compound & symmetry & functional & volume [Å³ per atom] & experiment \\
\hline
Ga$_2$CO & R3m, No. 160 & DFT (PBEsol) & 12.3 & - \\
WZ indium phosphide & - & MACE-MPA-0 (machine-learned potential) & 26.7 & InP (F-43m): volume 25.41 Å³/atom (diffraction) \\